crystal & symmetry & case & method & remark & top zone-centre optical mode [cm^-1] & measured \\
\hline
SiGe & R-3m & - & GFN1-xTB (tight binding) & without LO-TO splitting & 433 & Si0.5Ge0.5 (diamond-type random alloy, Fd-3m): highest zone-centre phonon = 490 cm⁻¹ (film, 300 K, Raman scattering) \\
Pd4Se & P-421c & +2.4% [001] uniaxial strain & DFT-PBEsol & without LO-TO splitting & 231 & - \\
D022 VAl3 & I4/mmm & -1.6% uniaxial strain along [100] & DFT-r2SCAN & without LO-TO splitting & 409 & - \\
AuMnSb & P4/nmm & - & DFT-r2SCAN & not the ground state; doubtful; without LO-TO splitting & 168 & - \\
Ag2HgSnS4 & I-42m & -1% uniaxial strain along [001] & DFT-r2SCAN & without LO-TO splitting & 334 & - \\
Mg3Cd3S4Te2 & P3m1 & - & MACE-MPA-0 (machine-learned potential) & without LO-TO splitting & 341 & - \\
Na3La3S3Te2Se & Cm & - & DFT-r2SCAN & without LO-TO splitting & 220 & - \\
CdHg5S4Te2 & P3m1 & - & Stillinger-Weber (force field) & without LO-TO splitting & 356 & - \\